Simulation summary

According to HSE06 hybrid DFT, YGaN₂ (P-3m1) has a calculated E_g (direct) of 1.672 eV.
According to GW (G0W0@PBE), Ge₃HfO₈ (P2/m) has a calculated E_g (direct) of 3.386 eV.
At the HSE06@PBE level, AuAlAsI (R3m) shows a calculated E_g (direct) of 1.670 eV.
According to HSE03, spinel MgAl₂S₄ has a calculated E_g (direct) of 3.312 eV. In experiments on MgAl2S4 (Pnma), the band gap is 4.33 eV (single crystal, 13 K, optical absorption).
According to RPBE+D3, Li₂Sr₆SbAsO₁₂ (R-3) ((11-20) biaxial strain, ε = -1.6%) has a calculated E_g (direct) of 3.798 eV.
At the LDA (VWN) level, Sc₂InAlN₄ (R-3m) (under biaxial strain of +2.4% in the (0001) plane, other dimensions fixed) shows a calculated E_g (direct) of 2.131 eV.
According to AM05, InAlO₃ (R3c) (fixed GaAlO₃ cell) has a calculated E_g (direct) of 2.944 eV.
According to PBE0@PBE, wurtzite GaN (P6₃mc) ((0001) biaxial strain, ε = -0.75%) has a calculated E_g (direct) of 3.634 eV. Experiment gives unstrained GaN (P63mc) a band gap of 3.4 eV (bulk).
According to HSE06@PBE, ZnSnO₂ (P4mm) (under 6 GPa) has a calculated E_g (direct) of 1.912 eV.
According to HSE06@PBE, As₂Sb₂SeTe₅ (Pm) ((001) biaxial strain, ε = -0.5%) (remark: doubtful: the k-points may have missed a band edge, or a crossing of bands) has a calculated E_g (direct) of 0.415 eV.
At the DFT-LDA level, Hg₂ZnTe₃ (C2) (+0.5% [100] uniaxial strain) shows a calculated E_g (direct) of 0.783 eV.
According to PBEsol+D3(BJ), CdZn₅S₅Se (P3m1) (under biaxial strain of +1.6% in the (10-10) plane, other dimensions fixed) has a calculated E_g (direct) of 1.126 eV.